Simulation summary

At the GGA-PBEsol level, N(O) (next to 2 Cr and 1 Mn) in CrMnO4 (space group P2_1/m) (N doping level: 6.25%) shows a net spin moment of the cell of 19 μB and a largest spin moment on one atom of 2.762 μB.
At the r2SCAN+rVV10 level, the (001) surface of RuO2 (space group P42/mnm) (6.2 Å film) shows a density of states within about 0.2 eV of the Fermi level of 0.570 states/eV per atom.
At the PBE+D3(BJ) level, a neutral Al vacancy in GaAlO3 (space group R32) (40-atom cell, from the pure elements) (remark: doubtful: it includes the strain energy of another functional's geometry) shows a formation energy of 12.4 eV.
At the HSE level, C (space group Fd-3m) shows a theoretical smallest direct gap of 7.008 eV. As measured, it has a smallest direct gap of 7.35 eV (diamond).
At the GGA-PBEsol level, SrCd2PSb(11-20) surface (space group P3m1) (4.5 Å thick film) shows a mean distance to the nearest neighbour of 2.721 Å, a distance between the film's outermost nuclei of 3.173 Å and a shortest distance between two atoms of 2.552 Å.
According to LDA, Si(Ge) in BeGeAs2 (space group R3m) (1 of 7 replaced) has a density of states within about 0.4 eV of the Fermi level of 0.075 states/eV per atom.
According to LDA, the (010) surface of Zn3S2Se (space group Cc) (5.7 Å film) has a surface energy of 0.6 J/m2.
At the GGA-PBEsol level, Nb(Si) in malayaite (CaSnSiO5) (1 of 4 replaced) shows a substitution energy of 2.4 eV.
According to PET-MAD-S 1.6 (machine-learned potential), the (10-10) surface of ZrTi2N3 (space group P-3m1) (10.6 Å film) has a surface energy of 2.8 J/m2.
According to SevenNet-0 (machine-learned potential), Sc2InAl3Mg3O12 (space group Cm) has a transverse speed of sound in a polycrystal of 4.072 km/s and an elastic Debye temperature of 605.8 K.
At the GGA-PBEsol level, a (010) slab of PdNiSi2 (thickness t ≈ 12 Å (ordered-cell indices), Pt substitution at the outermost Pd sites) shows a mean distance to the nearest neighbour of 2.319 Å, a height between the outermost atoms of 10.45 Å and a distance from a replaced site to the nearest atom of the rest of the film of 2.345 Å.
According to r2SCAN+D3(BJ)-ATM, tetragonal SrTiO3(100) surface (11.1 Å thick film) has an electron affinity of 3.6 eV. Measurements on SrTiO3 (Pm-3m) find an electron affinity of 3.9 eV.
At the r²SCAN level, the (100) surface of TaAs2 (space group C2/m) (4.1 Å film) shows a work function of 5.2 eV.
According to GGA-PBEsol, Co(Fe) in B2 TiFe (Co doping level: 6.25%) has a lattice constant a of 2.921 Å, a mean distance from the doped site to its 8 nearest neighbours of 2.541 Å and a change in volume per atom of 0.091 %.
At the rigid-ion Morse (force field) level, anatase TiO2 (space group I41/amd) shows a volume of 11 Å³/atom. Experiment gives it a volume of 12.01 Å³/atom (diffraction).
At the GGA-PBE level, In3Ga2P5 (space group Imm2) shows a formation energy of -0.3 eV/atom.
At the SevenNet-l3i5 (machine-learned potential) level, Ag2F(10-10) surface (space group P-3m1) (7.5 Å thick film) shows a surface energy of 0.6 J/m2.
According to LDA, a nanosheet of WSSe (space group Cm) (1 layer thick) has an electron affinity of 4.0 eV.
At the WC level, Si(C) in cubic NbC (Si doping level: 6.25%) shows a density of states within about 0.4 eV of the Fermi level of 0.365 states/eV per atom.
According to GGA-PBE, ZrMoN2 (space group P-6m2) has a density of states within about 0.4 eV of the Fermi level of 0.531 states/eV per atom.
At the r2SCAN+rVV10 level, the (010) surface of Ga2Al2P3As (space group Cm) (5.9 Å film) shows an electron affinity of 5.0 eV.
According to PET-MAD-S 1.6+D3(BJ) (machine-learned potential), Ru2GeSi (space group P2_1) has a shear modulus (Hill average) of 72.61 GPa, a Young's modulus (Hill average) of 188.8 GPa, a Poisson's ratio (Hill average) of 0.300, a longitudinal speed of sound in a polycrystal of 5.222 km/s, a transverse speed of sound in a polycrystal of 2.791 km/s and an elastic Debye temperature of 389.9 K.
According to GGA-PBE, GeSi4(100) surface (space group C2/m) (16.9 Å thick hydrogen-passivated film) has an ionization potential of 4.7 eV.
According to GGA-PBE, InGaBi2(001) surface (space group P4_2/nmc) (4.9 Å thick film) (remark: doubtful) has a density of states within about 0.2 eV of the Fermi level of 0.347 states/eV per atom.